With r2SCAN+D3(BJ), we obtain for TiRu2Al in P4/mmm, no. 123 (+3% uniaxial strain along [001]) (remark: without LO-TO splitting) a highest Γ-point phonon frequency of 345 cm⁻¹.
Calculations on ScAlO3 in I4/mcm (at 6 GPa) with DFT (PBEsol) yield an atomic volume of 9.1 Å3/atom. In experiments on ScAlO3 (Pnma) at ambient pressure, the volume is 9.30 Å³/atom (diffraction).
With DFT (PBEsol), we obtain for AgLi5AlSn in R3m (-1.6% uniaxial strain along [0001]) an average strain perpendicular to the loading direction of 0.167 %.
Calculations on L12 triiron aluminide with DFT (PBEsol) yield an atomic volume of 11.8 Å3/atom.
Calculations on niobium arsenide in I4_1md, no. 109 (+1% biaxial strain in the (001) plane) with DFT (PBEsol) yield an E_strain of 3.511 meV/atom and an avg. in-plane stress (+ = tension) of 3.278 GPa.
Calculations on hexagonal close-packed aluminum with DFT (PBE) yield a min. optical phonon freq. at Γ (imag. as negative) of 139.2 cm⁻¹.
Calculations on Hg4ZnSe5 in I-4m2 with DFT (PBE) yield a heat of formation of -0.29 eV/atom.
With GLLB-SC, we obtain for ordered Cd0.5Zn0.5S0.5Se0.5 in R3m, no. 160 an electron band mass of 0.14 m0.
Calculations on ZrNb3WC5 in R3m, no. 160 with DFT (PBEsol) yield a density of 9.146 g/cm3, an average nearest-neighbour interatomic distance of 2.216 Å, a lattice parameter a of 3.161 Å, a c-axis length of 38.65 Å and an average distance from the Zr site to its 6 nearest neighbors of 2.300 Å.
With PBE0, we obtain for ScGaSi2O7 in C2, no. 5 a calculated band gap E_g of 6.84 eV.
With DFT (PBEsol), we obtain for Hf3ZrC2N2 in Pm a calculated band gap E_g of 0.00 eV.
Calculations on SnReSe4 in P-3m1, no. 164 (at 0.5 GPa) with DFT-LDA yield a calculated band gap E_g of 0.00 eV.